Computed values

Calculations on Hf5Si3 in P6_3/mcm with DFT-PBEsol yield a density of states N(E) averaged over approximately EF ± 0.4 eV of 0.474 states/eV per atom.
When unstrained LiF (Fm-3m) is measured, the volume is 8.17 Å³/atom (diffraction). With WC, we obtain for wurtzite lithium fluoride (under biaxial strain of -1% in the (0001) plane) a cell volume per atom of 10.0 Å³ per atom.
With PET-OMAD-S+D3(BJ) (machine-learned potential), we obtain for CsPbBr2I in Amm2 (-1.5% [100] uniaxial strain) a cell volume per atom of 41.2 Å³ per atom.
With vdW-DF-cx, we obtain for Hf2CN in C2/m (remark: doubtful: it includes the strain energy of another functional's geometry) a ΔEf of -1.60 eV/atom.
Calculations on Co6ZnGeC2 in P4/mmm (under biaxial strain of +0.8% in the (001) plane) with DFT-r2SCAN yield an elastic strain energy of 1.845 meV per atom and an average in-plane stress (tensile positive) of 3.696 GPa.
Calculations on Al5GaN6 in P3m1 with DFT-HSE06 yield a computed smallest valence-to-conduction band gap at the same k-point of 4.850 eV.
Experimentally, unstrained FeS2 (pyrite, Pa-3) has a shear modulus of 132.5 GPa (isotropic polycrystalline average), a Young's modulus of 299.9 GPa, a Poisson's ratio of 0.137, a longitudinal speed of sound of 8.4 km/s and a transverse speed of sound of 5030 m/s. Calculations on iron disulphide (FeS2) in Pnnm (using the FeSe2 cell parameters) with DFT-PBE yield a polycrystalline shear modulus in the Voigt-Reuss-Hill approximation of 64.12 GPa, a polycrystalline Young's modulus (Hill) of 128.1 GPa, a Poisson's ratio from the Hill-averaged bulk and shear moduli of -0.001, a longitudinal sound velocity vl (polycrystalline) of 5.712 km/s and a vt (polycrystal) of 4.041 km/s.
With DFT-PBE, we obtain for Ga2AlAs3 in I-4m2 a lattice parameter a of 4.063 Å, a c lattice constant of 17.22 Å, a volumetric mass density of 4.572 g/cm³ and an average nearest-neighbor distance of 2.485 Å.
With DFT-PBEsol, we obtain for Mn3Sn in P6_3/mmc ((0001)-plane biaxial strain: +1.6%, cell clamped out of plane) (remark: doubtful) a density of states N(E) averaged over approximately EF ± 0.2 eV of 0.972 states/eV per atom and a spin polarisation in the vicinity of the Fermi level of 10.48 %.
Calculations on Mg3TiNi2 in Fd-3m with DFT-PBE yield a ΔEf of -0.26 eV/atom.
Calculations on BaPbZr2O6 in P4/mmm (-4.5% [110] uniaxial strain) with DFT (LDA) yield a cell volume per atom of 13.9 Å³ per atom.
Calculations on rock-salt lanthanum monosulphide with DFT-PBEsol (remark: without LO-TO splitting) yield a highest Γ-point phonon frequency of 268 cm⁻¹.
With PET-OMAD-S (machine-learned potential), we obtain for Nb6As5P in C2 (remark: without LO-TO splitting) a highest Γ-point phonon frequency of 349 cm⁻¹.
With DFT-PBE, we obtain for RhRu2 in P-3m1 a cell volume per atom of 13.9 Å³ per atom.
With PET-OMat-S (machine-learned potential), we obtain for Ag4S3 in R-3m a c11 of 77.64 GPa, a c12 of 74.69 GPa, a c13 of 65.65 GPa, a c33 of 80.14 GPa and a c44 of 9.01 GPa.
Calculations on MoVS3Te in P3m1 with PBE+D3(BJ) yield a ΔEf of -0.79 eV/atom.
With DFT-PBEsol, we obtain for NdIrAuSi3 in P-6m2 a net spin moment of 0.56 μB per atom.
Measurements on unstrained LaAs (Fm-3m) find a volume of 29.09 Å³/atom (diffraction). Calculations on rock-salt lanthanum monoarsenide (under biaxial strain of +4.5% in the (001) plane) with SevenNet-l3i5 (machine-learned potential) yield a cell volume per atom of 31.8 Å³ per atom.
Calculations on α-MoSi2 in I4/mmm (+1% biaxial strain in the (110) plane) with AM05 yield a density of states N(E) averaged over approximately EF ± 0.2 eV of 0.092 states/eV per atom.
Calculations on ScAlIn2O6 in R3 (-1.2% biaxial strain in the (10-10) plane) with DFT-r2SCAN yield a c lattice constant of 13.85 Å, a volumetric mass density of 5.939 g/cm³, an average nearest-neighbor distance of 1.972 Å, a min. Sc–1NN distance of 2.033 Å, a longest Sc–X distance (X = first-shell neighbor) of 2.210 Å and a lattice strain Δd/d0 of the (10-10) planes of 0.967 %.
Calculations on MgCr2Se4 in Fd-3m with DFT-PBE yield a largest on-site spin moment of 2.997 μ_B.
Calculations on Co6GaAl in P4/mmm (P = 1.5 GPa) with DFT-PBEsol yield a net spin moment of 0.96 μB per atom.
Calculations on Sn3SSe2 in Fmmm with PET-MAD-S 1.6 (machine-learned potential) yield a cell volume per atom of 26.5 Å³ per atom.
Calculations on La2YAl3O9 in P-3m1 (-0.8% [11-20] uniaxial strain) with AM05 (remark: doubtful) yield a hole effective mass (harmonic mean over directions) of 0.857 mₑ.
With GFN1-xTB (tight binding), we obtain for WMoS2Se2 in Pm (+1% biaxial strain in the (001) plane) a hole effective mass (harmonic mean over directions) of 0.649 mₑ, an elastic strain energy of 2.175 meV per atom and an average in-plane stress (tensile positive) of 1.872 GPa.
With PET-OMat-S (machine-learned potential), we obtain for ScAlAs2 in P3m1 (remark: without LO-TO splitting) a highest Γ-point phonon frequency of 318 cm⁻¹.
Calculations on PtNiGe2 in P2_1/m (under biaxial strain of -0.75% in the (001) plane) with optB88-vdW yield a computed Eg of 0.00 eV.
Calculations on a sheet of Sb2SeTe2 with PBE0@PBE (remark: doubtful) yield an ionization potential of 5.47 eV.
With PBE0, we obtain for Sc3Ga5BAl3N12 in P31m a computed smallest valence-to-conduction band gap at the same k-point of 4.252 eV.
With DFT-PBEsol, we obtain for lead zirconate titanate 50/50 (Pb2ZrTiO6) in I4mm (remark: doubtful) a me* of 0.82 mₑ.
Calculations on IrWO5 in Amm2 with MACE-MPA-0 (machine-learned potential) yield a polycrystalline shear modulus in the Voigt-Reuss-Hill approximation of 54.45 GPa, a polycrystalline Young's modulus (Hill) of 146.7 GPa, a Poisson's ratio from the Hill-averaged bulk and shear moduli of 0.347, a longitudinal sound velocity vl (polycrystalline) of 5.416 km/s, a vt (polycrystal) of 2.624 km/s and a θD from the mean sound velocity of 367.1 K.
Calculations on In2PSb in R3m (using the In2AsSb cell parameters) with PBE+D3 yield a density of states N(E) averaged over approximately EF ± 0.2 eV of 0.068 states/eV per atom.